DFT results

MACE-MPA-0 (machine-learned potential) gives orthorhombic Ag1 Al1 S1 Se1 (I2$_{1}$2$_{1}$2$_{1}$, #24) an average volume per atom of 23.5 Å^3/atom.

DFT (r2SCAN) predicts that trigonal C5 Si1 (P3m1, #156) (-1.5% biaxial strain in the (0001) plane) has an average volume per atom of 7.1 Å^3/atom.

DFT (r2SCAN) gives rhombohedral As1 F1 Zn2 (R3m, #160) (at 10 GPa) an average volume per atom of 14.4 Å^3/atom.

PBE+U predicts that orthorhombic As2 Cs2 Ni2 O7 (Imm2, #44) has an average volume per atom of 20.3 Å^3/atom.

DFT-PBEsol gives tetragonal O6 Pb1 Sr1 Ti2 (I-42m, #121) (at 8 GPa) an average volume per atom of 11.5 Å^3/atom.

PET-MAD-S 1.6 (machine-learned potential) gives monoclinic Be1 Cd2 Hg1 Te4 (Pm, #6) (-1.5% biaxial strain in the (010) plane) an average volume per atom of 31.1 Å^3/atom.

DFT-PBE gives cubic Ga1 Hg1 (P2$_{1}$3, #198) an average volume per atom of 23.3 Å^3/atom.

rigid-ion Morse (force field) gives rhombohedral Mg1 O6 Zn5 (R3, #146) (+2% biaxial strain in the (0001) plane) an average volume per atom of 11.8 Å^3/atom.

PBE+D3(BJ) gives monoclinic S7 Se1 Sn4 (Cm, #8) (+2% uniaxial strain along [001]) an average volume per atom of 23.1 Å^3/atom.

PBE+D3(BJ) predicts that orthorhombic B4 N3 P1 (Imm2, #44) has an average volume per atom of 10.5 Å^3/atom.

DFT-PBEsol gives Sr2ZrPbS6 (P-3m1) (at 4.5 GPa) an average volume per atom of 22.0 Å^3/atom.

PET-OMAD-S+D3(BJ) (machine-learned potential) predicts that orthorhombic Cl3 Cs2 I3 Pb2 (Pmm2, #25) has an average volume per atom of 40.2 Å^3/atom.

PW91 predicts that cubic Li3 Y1 (Fm-3m, #225) has an average volume per atom of 23.3 Å^3/atom.

AM05 predicts that tetragonal O3 Pb1 Zr1 (P4mm, #99) has an average volume per atom of 14.5 Å^3/atom. Experiment gives O3 Pb1 Zr1 (Pbam) a volume of 14.25 Å³/atom (300 K, diffraction).

DFT-PBEsol predicts that rhombohedral C3 Ti4 (R-3m, #166) has an average volume per atom of 12.3 Å^3/atom.

MACE-MPA-0 (machine-learned potential) predicts that TiNi (P4/nmm) has an average volume per atom of 13.6 Å^3/atom. Experiment gives TiNi (P21/m) a volume of 13.73 Å³/atom (diffraction).

PET-OMAD-S (machine-learned potential) gives L12 Pd$_{3}$Au (+1% biaxial strain in the (110) plane) an average volume per atom of 15.3 Å^3/atom.

DFT-PBE predicts that quartz (SiO$_{2}$) (P3$_{2}$21, #154) (at 3 GPa) has an average volume per atom of 12.4 Å^3/atom. Experiment gives SiO2 (P3221) at ambient pressure a volume of 12.54 Å³/atom (diffraction).

DFT (r2SCAN) predicts that rhombohedral Ge1 O4 Zr1 (R-3m, #166) has an average volume per atom of 25.6 Å^3/atom. As measured, Ge1 O4 Zr1 (I41/a) has a volume of 10.41 Å³/atom (diffraction).

MACE-MPA-0+D3(BJ) (machine-learned potential) predicts that trigonal Hg1 Te2 Zn1 (P3m1, #156) has an average volume per atom of 31.8 Å^3/atom.

DFT-PBE gives orthorhombic Ca2 O6 Ti1 Zr1 (Amm2, #38) an average volume per atom of 13.9 Å^3/atom.

DFT-PBE predicts that orthorhombic Co2 Ni1 Si2 V1 (Pmc2$_{1}$, #26) (+2.4% biaxial strain in the (001) plane) has an average volume per atom of 12.0 Å^3/atom.

rSCAN gives NiAs-type MgSe (P6$_{3}$/mmc, #194) an average volume per atom of 20.4 Å^3/atom.

DFT-PBE gives ErCo9Si2 (I41/amd) an average volume per atom of 12.1 Å^3/atom.